Within BEEF-vdW, cubic Zr2La2O7 [Fd-3m] is found to have a G_iso of 82.0 GPa, a Young's modulus of a randomly oriented polycrystal of 209 GPa, an isotropic transverse contraction ratio of 0.272, an elastic constant C11 of 258 GPa, an elastic constant C12 of 99.7 GPa and an elastic constant C13 of 99.7 GPa. Experimentally, it has a shear modulus of 94.2 GPa (pyrochlore, ceramic, 298 K, fully dense value, ultrasonic pulse-echo), a Young's modulus of 236.2 GPa (polycrystal, 95.5% dense, pulse-echo) and a Poisson's ratio of 0.268 (pyrochlore, 298 K, ultrasonic pulse-echo).